DFT results

rock salt NV (space group Fm-3m), 8 GPa by DFT-PBEsol -> volume 8.3 Å³ per atom; vs lab value: NV (Fm-3m) at ambient pressure: volume = 8.79 Å³/atom (diffraction)
VW3Se8 (space group Pmm2), -1.5% biaxial strain in the (010) plane by GFN1-xTB (tight binding) -> volume 17.6 Å³ per atom
hcp Ru (space group P63/mmc), ε_biax = +1.6% in the (0001) plane by DFT (LDA) -> volume 13.3 Å³ per atom; vs lab value: unstrained Ru (P63/mmc): volume = 13.57 Å³/atom (diffraction)
cubic Ba2BiO6Ta, 2.5 GPa by DFT (r2SCAN) -> volume 15.7 Å³ per atom